First-principles data

formula & space group & system & theory & remark & result & experiment \\
\hline
tetragonal BeHgS2 & I-42d, tetragonal & - & DFT-HSE06 & - & calculated lowest direct bandgap 2.536 eV & - \\
Cs5RbCl2Br4 & C2/m & - & r2SCAN+D3(BJ) & - & formation energy per atom -2.21 eV per atom & - \\
cubic Co2ScSn & Fm-3m, cubic & under biaxial strain of +3% in the (001) plane & r2SCAN+rVV10 & - & mean atomic volume 15.2 Å^3/atom & unstrained Co2ScSn (Fm-3m): volume = 14.81 Å³/atom (diffraction) \\
rhombohedral Al7As2Sb5 & R3m, rhombohedral & - & DFT-PBEsol & - & calculated lowest direct bandgap 0.406 eV & - \\
tetragonal Cu2Pt3W & P4/mmm, tetragonal & - & DFT-PBEsol & - & bulk modulus B 246 GPa & - \\
monoclinic HfS3 & P2_1/m, monoclinic & under uniaxial strain of +3% in the [100] direction & DD-RSH-CAM & - & calculated lowest direct bandgap 2.237 eV & HfS3 (monoclinic ZrSe3-type, P21/m): smallest direct gap = 2.3 eV (nanostructure, UV-vis-NIR absorption) \\
tetragonal Co2La2PbSi & P4mm, tetragonal & at the lattice parameters of La2Co2GeSi & MACE-MPA-0 (machine-learned potential) & without LO-TO splitting & ω_max(Γ) 340 cm^-1 & - \\
trigonal Hg2MgTe6Zn3 & P3m1, trigonal & under uniaxial strain of -2.4% in the [0001] direction & DD-RSH-CAM & - & calculated lowest direct bandgap 1.452 eV & - \\
tetragonal FH3K4 & I4/mmm, tetragonal & - & DFT-PBEsol & - & elastic stiffness constant C13 7.71 GPa; elastic stiffness constant C33 37.85 GPa; elastic stiffness constant C44 11.09 GPa; Poisson's ratio (Voigt–Reuss–Hill average) 0.215; polycrystalline longitudinal elastic wave velocity vl 4.427 km s⁻¹; transverse elastic wave velocity in the polycrystal 2.667 km s⁻¹ & - \\
Na4HgP2 & R-3m & - & PET-OMAD-S (machine-learned potential) & - & mean atomic volume 25.9 Å^3/atom & volume = 26.32 Å³/atom (diffraction) \\
rhombohedral BaPt3 & R-3m, rhombohedral & - & DFT-r2SCAN & - & mean atomic volume 24.6 Å^3/atom & - \\
Pt2CuAl3 & P4/mmm & - & HISS & - & electronic DOS in a window of about ±0.4 eV centered on the Fermi energy 0.224 states/eV per atom & - \\
CuAlTe2 & R3m & +1.5% uniaxial strain along [1-100] & r2SCAN-L & - & electronic DOS in a window of about ±0.2 eV centered on the Fermi energy 0.077 states/eV per atom; ΔE vs. the undeformed cell 1.205 meV per atom; uniaxial stress (+ tensile, − compressive) 0.851 GPa & - \\
orthorhombic CoCu2Pt6W3 & Cmmm, orthorhombic & - & SevenNet-l3i5 (machine-learned potential) & - & shear modulus (VRH average) 90.05 GPa; modulus of elasticity (Hill average) 239.9 GPa; ω_max(Γ) of the simulation cell 213.1 cm^-1; energy of mixing ΔE_mix (reference states: WPt2Cu and WPt2Co, both in space group P4/mmm) 5.159 meV per atom; Poisson's ratio (Voigt–Reuss–Hill average) 0.332; polycrystalline longitudinal elastic wave velocity vl 4.451 km s⁻¹ & - \\
rhombohedral Al7P5Sb2 & R3m, rhombohedral & - & r2SCAN+SOC & doubtful: the gap is so narrow that the bands may be inverted & average electron effective mass 0.34 m₀ & - \\
orthorhombic Ag2S3Si & Cmc2_1, orthorhombic & - & DFT-r2SCAN & - & average electron effective mass 0.24 m₀ & - \\